First-principles data

Compound, Space group, System, Functional, Result, experimental value
SiO2, C2, -, WC, heat of formation -2.7 eV/atom, "SiO2 (P3221): formation enthalpy = -910.6 kJ/mol (298.15 K, CODATA key value)"
WTiSi2, Pmc21, -2% uniaxial strain along [001], DFT-PBE, D(E) averaged from about 0.2 eV below to about 0.2 eV above EF 0.673 states/eV per atom, -